Simulation summary

1. ordered Ta2.5Nb1.5Au (Amm2, no. 38): PET-OMat-S (machine-learned potential) bulk modulus B 176 GPa
2. ScY2AlN4 (I-4): GGA-PBEsol Debye temperature (elastic) 398.5 K
3. TaMo5 (Cmmm, no. 65), under an applied pressure of 10 GPa: r²SCAN lowest q = 0 optical phonon frequency ν_opt (minus sign if imaginary) 170.3 cm^-1
4. TiNbAl (P63/mmc, no. 194): TM cell volume per atom 16.5 Å³/atom
5. BaCaMg (Imma): MS-PBEl (remark: doubtful: it includes the strain energy of another functional's geometry) formation energy from the elements -0.01 eV/atom
6. SnCSi (P-3m1, no. 164): HSE (remark: without LO-TO splitting) highest-frequency Γ mode without LO–TO splitting 779 cm^-1
7. ScTiAg (P4/nmm, no. 129): HISS computed bandgap 0.00 eV
8. LaRu2B2 (I4/mmm, no. 139): r2SCAN+SOC electronic density of states near the Fermi level (within about 0.2 eV) 0.457 states/eV per atom
9. In2AuAg (Fm-3m, no. 225), lattice parameters set to Mg2AuAg values: DFT-LDA (remark: doubtful) Fermi velocity averaged over the Fermi surface 10.65 10⁵ m/s
10. CoFBr (P21/m, no. 11), lattice parameters set to CoFCl values: HSE computed bandgap 3.13 eV
11. SrMgAg2In2 (P-3m1, no. 164): GGA-PBEsol (remark: without LO-TO splitting) highest-frequency Γ mode without LO–TO splitting 188 cm^-1
12. stannite-type Cu2CdSiTe4, uniaxially strained by -2% along [100]: GGA-PBEsol (remark: without LO-TO splitting) highest-frequency Γ mode without LO–TO splitting 351 cm^-1
13. TiNbP2 (R3m, no. 160), lattice parameters set to ScNbP2 values: r²SCAN mean nearest-neighbour (NN) spacing 2.560 angstrom, ⟨dNN⟩ (Ti site, 6-fold coordination) 2.578 angstrom
14. ordered InSe2.5S0.5 (P1, no. 1), uniaxially strained by +2% along [001]: r2SCAN+D3(BJ) strain-induced change in total energy 0.943 meV per atom, σ (uniaxial, tension positive) 0.534 GPa
15. K2TlInCl8 (I-4, no. 82), under an applied pressure of 2 GPa: GGA-PBEsol lowest q = 0 optical phonon frequency ν_opt (minus sign if imaginary) 35.88 cm^-1, average high-frequency dielectric constant 3.231, mean long-wavelength refractive index 1.797, birefringence (ne − no) -0.011
16. NbRuC (P3m1, no. 156): GGA-PBEsol lowest q = 0 optical phonon frequency ν_opt (minus sign if imaginary) 185.8 cm^-1
17. MnNi4Ga3 (R-3m, no. 166): HSE03 computed bandgap 0.00 eV
18. enargite-type Cu3PS4, -0.8% equibiaxial strain in (001): PET-MAD-S 1.6 (machine-learned potential) strain-induced change in total energy 1.254 meV per atom, average in-plane stress (tensile positive) -1.419 GPa
19. Ga5PBi3Sb (R3m): HSE12s computed bandgap 0.00 eV
20. Cu4TaNb3O12 (C2): PBEsol+U (remark: doubtful: it includes the strain energy of another functional's geometry) CuNbO3–CuTaO3 mixing energy (C2/m endmembers as reference) -1.567 meV per atom
21. Sc2Pd2AgAu (Amm2): PET-MAD-S 1.6 (machine-learned potential) highest phonon frequency at q = 0 for the cell used in the calculation 240.9 cm^-1, ScPdAg–ScPdAu mixing energy (I4mm endmembers as reference) -3.901 meV per atom
22. 3R-TaSe2 (R3m), at 4 GPa: DFT-LDA electronic density of states near the Fermi level (within about 0.2 eV) 0.790 states/eV per atom, Fermi velocity averaged over the Fermi surface 2.885 10⁵ m/s
23. dehydroxylated pyrophyllite (Al2Si4O11) (P-1, no. 2), uniaxially strained by +0.75% along [010]: rVV10 computed direct band gap 3.899 eV
24. phi-AgIn2, under an applied pressure of 0.5 GPa: r²SCAN cell volume per atom 22.3 Å³/atom [measured: AgIn2 (I4/mcm) at ambient pressure: volume = 22.17 Å³/atom (diffraction)]